Formula  Symmetry  System  Method  Remark  Result  lab value
delafossite silver indium oxide  -  -3% uniaxial strain along [11-20]  DSH  -  computed smallest direct gap 3.245 eV  unstrained AgInO2 (3-layer polytype, R-3m): smallest direct gap = 3.0 eV (powder, diffuse reflectance)
MgYScIn  F-43m  -  PET-OMAD-S (machine-learned potential)  -  volume 24 Å³/atom  -
Ba2CoAgC  P4/mmm  -  MACE-MPA-0 (machine-learned potential)  without LO-TO splitting  top optical phonon 643 cm-1  -
HfPb2  Cmcm  -  DFT-HSE06  without LO-TO splitting  top optical phonon 128 cm-1  -
MoRu2Ni  P-6m2  -  DFT-r2SCAN  -  resistivity from phonons at 300 K (in the basal plane) 26.74 μΩ cm; resistivity from phonons at 300 K (along c) 36.74 μΩ cm; electron-phonon coupling constant λ 0.887; electrons' mean free path at 300 K 2.300 nm  -
ordered Cd0.5Hg0.5S  P3m1  +2.4% biaxial strain in the (0001) plane, other dimensions held  Stillinger-Weber (force field)  -  energy relative to the unstrained cell 13.29 meV/atom; mean in-plane stress, positive in tension 3.406 GPa  -
lithium metagermanate (Li2GeO3)  Cmc21  on the lattice of Li2SiO3  DFT-PBEsol  -  computed band gap 3.9 eV  unstrained Li2GeO3 (Cmc21): optical gap = 6.0 eV
Zn4InGaO7  P63/mmc  -1.2% biaxial strain in the (0001) plane  DFT-PBEsol  doubtful  static permittivity 11  -
W3VCN  Imm2  -3% biaxial strain in the (010) plane  HSE12s  -  computed band gap 0.0 eV  -
AgCuScAlS4  I-4  -  DFT-PBEsol  -  bulk modulus 78 GPa  -
NiZnAs  P4/nmm  -  DFT-PBEsol  -  bulk modulus 119 GPa  -
MgSn2S2Se  Immm  -  SevenNet-l3i5 (machine-learned potential)  -  lowest optical phonon at the zone centre (negative if imaginary) -79.46 cm⁻¹  -
La4Au3Zn  P4/mmm  at 8 GPa  DFT-r2SCAN  -  density of states within about 0.2 eV of the Fermi level 0.797 states/eV per atom  -
Ti3RePd2  P4/mmm  -  DFT-HSE06  -  computed band gap 0.0 eV  -
AuPbAsO4  P-1  -  BLYP  -  mean electron mass 0.64 m_e  -
zirconium carbosulfide MAX phase  P63/mmc  -3% biaxial strain in the (10-10) plane  DFT-r2SCAN  -  phonon-limited resistivity at 300 K 16 μΩ cm  unstrained Zr2CS (211 MAX phase, hexagonal, P63/mmc): resistivity = 176 μΩ cm (ceramic, 99.2% dense, 293.15 K, four-probe)